tetragonal LaOs2Si2 (I4/mmm), spin polarisation off by r2SCAN meta-GGA → volume 18 A^3/atom
orthorhombic NpPt2Ge2 (Cmce) by r2SCAN meta-GGA → volume 19 A^3/atom
trigonal KNi2TeO6 (P312) by DFT (PBE) → volume 15 A^3/atom
monoclinic La5B2N6 (C2/m) by DFT (PBE) → volume 16 A^3/atom [experiment: volume 15.60 Å³/atom (diffraction)]